[LAK] orthorhombic Fe2PtNi (Pmmm, #47), (010) plane strained biaxially by +1.6%, remaining dimensions unchanged: magnetic moment per atom = 1.80 Bohr magnetons per atom
[GGA-PBEsol] rhombohedral InAlO3 (R3m, #160), -3% (11-20) biaxial strain: average volume per atom = 10.6 Å3/atom
[GGA-PBE] cubic LiAg2Ge (Fm-3m, #225): lattice parameter a = 6.435 angstrom, ρ = 7.361 g/cm3, mean nearest-neighbour (NN) spacing = 2.786 angstrom; vs observed: a = 6.326 Å (diffraction)
[GGA-PBEsol] monoclinic MnFe2Ni (C2/m, #12), (001) plane strained biaxially by +2%, remaining dimensions unchanged (remark: doubtful): mean nearest-neighbour (NN) spacing = 2.454 angstrom, shortest bond length from Ni to its first coordination sphere = 2.459 angstrom, maximum first-shell Ni–neighbour separation r_max = 2.502 angstrom
[GGA-PBEsol] tetragonal BaSrZrTiO6 (P4_2/m, #84): E_form = -3.31 eV atom⁻¹
[GGA-PBEsol] rock-salt YSb, under 4 GPa pressure: average volume per atom = 27.1 Å3/atom; vs observed: YSb (Fm-3m) at ambient pressure: volume 29.28 Å³/atom (diffraction)
[MACE-MPA-0 (machine-learned potential)] orthorhombic Sn2SiGeO8 (Pmmm, #47): average volume per atom = 10.8 Å3/atom
[GGA-PBEsol] B2 FeAl, [001] axis strained uniaxially by +2%: magnetic moment per atom = 0.35 Bohr magnetons per atom
[HSE06 hybrid DFT] BiCuSeO (P4/nmm), at 5 GPa: computed minimum vertical band gap = 1.490 eV
[PET-MAD-S 1.6 (machine-learned potential)] MgSnN2 (R3m): elastic stiffness constant C44 = 52.67 GPa, Poisson's ratio νH in the Hill approximation = 0.281, longitudinal wave velocity of the polycrystalline aggregate = 6.475 km s⁻¹, transverse sound velocity vt of the polycrystalline aggregate = 3.571 km s⁻¹, Debye temperature from elastic wave velocities = 490.3 K
[r2SCAN meta-GGA] SrCaNb2O6 (Fm-3m): DOS near EF (about ±0.2 eV) = 0.238 states/eV per atom
[GGA-PBE] cubic TiO2 (Fd-3m, #227): average volume per atom = 24.7 Å3/atom; vs observed: TiO2 (P42/mnm): volume 10.39 Å³/atom (300 K, diffraction)
[PBE+D3(BJ)] portlandite CaH2O2, (0001) plane strained biaxially by +4.5%, remaining dimensions unchanged: static k value = 9.1
[PET-OMat-S (machine-learned potential)] rhombohedral TlSbTe2 (R-3m, #166): average volume per atom = 35.0 Å3/atom; vs observed: volume 32.93 Å³/atom (diffraction)
[PBE0@PBE] trigonal CdHgZnS3 (P3m1, #156), +2% (0001) biaxial strain: computed minimum vertical band gap = 2.054 eV
[MACE-MPA-0 (machine-learned potential)] monoclinic ordered MgS0.25Se0.75 (Cm, #8), ordered Cm structure with 46% unlike-atom pairs: average volume per atom = 26.2 Å3/atom
[GGA-PBE] tetragonal TiCrN2 (P4/mmm, #123): E_form = -1.06 eV atom⁻¹
[rev-vdW-DF2] hexagonal MoVS4 (P-6m2, #187), lattice parameters set to MoVSe4 values: magnetic moment per atom = 0.14 Bohr magnetons per atom
[PET-OMat-S (machine-learned potential)] cubic HfCoSi (F-43m, #216), lattice parameters set to VCoSi values: longitudinal wave velocity of the polycrystalline aggregate = 5.855 km s⁻¹, transverse sound velocity vt of the polycrystalline aggregate = 2.622 km s⁻¹, Debye temperature from elastic wave velocities = 371.9 K
[MACE-MPA-0 (machine-learned potential)] Mn6InGeC2 (P4/mmm): average volume per atom = 12.1 Å3/atom
[revPBE+D3(BJ)] orthorhombic In2AlN3 (Cmc2_1, #36), -2.4% (100) biaxial strain: computed minimum vertical band gap = 1.179 eV
[PBE+U] Ti4TeSe3 (P-6m2): average volume per atom = 18.9 Å3/atom
[r2SCAN+rVV10] ZrV3O8 (C2/m): computed band gap Eg = 0.00 eV
[DFT-LDA] orthorhombic Pd2Ni3 (Immm, #71), ferromagnetic (110) sheets with alternating magnetization: magnetic moment per atom = 0.00 Bohr magnetons per atom
[CHGNet 0.3.0 (machine-learned potential)] ZnO: elastic stiffness constant C44 = 30.14 GPa, Poisson's ratio νH in the Hill approximation = 0.377, longitudinal wave velocity of the polycrystalline aggregate = 5.505 km s⁻¹, transverse sound velocity vt of the polycrystalline aggregate = 2.450 km s⁻¹, Debye temperature from elastic wave velocities = 355.6 K; vs observed: C44 42.5 GPa (hexagonal, single crystal, 293 K), Poisson's ratio 0.358 (hexagonal, 293 K, polycrystal average from single-crystal data), longitudinal speed of sound 6400 m/s (hexagonal, point group 6mm, single crystal, extensional mode), transverse speed of sound 2.945 km/s (300 K), Debye temperature 414 K (calorimetric, T→0 limit from published cryogenic heat capacities)
[r2SCAN+rVV10] WMoSe4 (P-6m2): average volume per atom = 20.7 Å3/atom
[GGA-PBEsol] half-Heusler ZrCoSb: ρ = 8.264 g/cm3, mean nearest-neighbour (NN) spacing = 2.608 angstrom, lattice parameter a = 6.024 angstrom, Sb-site bond length averaged over the 4 nearest neighbours = 2.608 angstrom; vs observed: a = 6.068 Å (half-Heusler)
[GGA-PBEsol] GaAl2 (C2/c), at 4 GPa: DOS near EF (about ±0.2 eV) = 0.369 states/eV per atom
[GGA-PBE] trigonal In3AlGa2P3As3 (P31m, #157), -1% (0001) biaxial strain: lattice parameter a = 7.055 angstrom, c = 13.72 angstrom, ρ = 4.654 g/cm3, mean nearest-neighbour (NN) spacing = 2.494 angstrom, shortest bond length from P to its first coordination sphere = 2.453 angstrom, maximum first-shell P–neighbour separation r_max = 2.582 angstrom
[GGA-PBEsol] tetragonal TiTaCo6 (P4/mmm, #123), [100] axis strained uniaxially by +1.5%: average volume per atom = 11.4 Å3/atom
[MACE-MPA-0 (machine-learned potential)] monoclinic HfZrTi2Si2Ge2 (Pm, #6), -1% (100) biaxial strain: average volume per atom = 16.5 Å3/atom
[PBE+D3(BJ)] hexagonal WSSe (P-6m2, #187): lattice parameter a = 3.214 angstrom, c = 12.47 angstrom, ρ = 8.783 g/cm3, mean nearest-neighbour (NN) spacing = 2.472 angstrom